DFT results

[LDA] Al4Ga3P6As in R3m: calculated largest spacing between adjacent energy levels near the Fermi level = 1.083 eV, calculated energy gap between occupied and unoccupied states = 1.083 eV
[HISS] CaMgP2Se6, neutral Mg-on-P antisite in a sheet, 30-atom cell: calculated largest spacing between adjacent energy levels near the Fermi level = 2.059 eV, maximum atom-resolved spin moment = 0.380 μB
[HSE06+D3(BJ)] AlPS2Se2 in P222: calculated largest spacing between adjacent energy levels near the Fermi level = 2.536 eV, calculated energy gap between occupied and unoccupied states = 2.536 eV
[DD-RSH-CAM] GeS2 in P42/nmc, Bi substituting for S, 1 in 16 (remark: doubtful: a missing or small moment may come from starting with too little spin, or none): calculated largest spacing between adjacent energy levels near the Fermi level = 0.451 eV, calculated energy gap between occupied and unoccupied states = 0.000 eV, net μ_spin per cell = 0.000 μB, maximum atom-resolved spin moment = 0.000 μB; vs measured: undoped GeS2 (amorphous): optical gap 3.07 eV
[DD-RSH-CAM] CdAl2S3Se in P1: calculated largest spacing between adjacent energy levels near the Fermi level = 4.197 eV, calculated energy gap between occupied and unoccupied states = 4.197 eV
[DD-r²SCANH] BaSiO3 in P212121: calculated largest spacing between adjacent energy levels near the Fermi level = 8.289 eV, calculated energy gap between occupied and unoccupied states = 8.289 eV
[HSE06] Ba2LaRuO6 in P-1, P substituting for Ru, 1 in 4 (remark: not the ground state): calculated largest spacing between adjacent energy levels near the Fermi level = 2.303 eV, calculated energy gap between occupied and unoccupied states = 2.303 eV, net μ_spin per cell = 9 μB, maximum atom-resolved spin moment = 1.870 μB
[GW (G₀W₀@PBE)] ordered Mg1.5Zn0.5SnO3 in Pm: calculated largest spacing between adjacent energy levels near the Fermi level = 2.831 eV, calculated energy gap between occupied and unoccupied states = 2.831 eV
[r²SCAN0] orthorhombic CuGeO3 (remark: not the ground state): calculated largest spacing between adjacent energy levels near the Fermi level = 4.546 eV, calculated energy gap between occupied and unoccupied states = 4.546 eV, maximum atom-resolved spin moment = 0.808 μB; vs measured: band gap 3.5 eV (orthorhombic chain germanate, optical absorption)
[vdW-DF2] KInP in C2/m: calculated largest spacing between adjacent energy levels near the Fermi level = 0.511 eV, calculated energy gap between occupied and unoccupied states = 0.511 eV
[optB86b-vdW] ordered MoS1.5Te0.5 in Pmc2_1: calculated largest spacing between adjacent energy levels near the Fermi level = 0.747 eV, calculated energy gap between occupied and unoccupied states = 0.747 eV
[HSE06+D3(BJ)] InBiSb2Te6 in Cm, Br substituting for Te (site 3 of 6), 1 in 18: calculated largest spacing between adjacent energy levels near the Fermi level = 0.249 eV, calculated energy gap between occupied and unoccupied states = 0.000 eV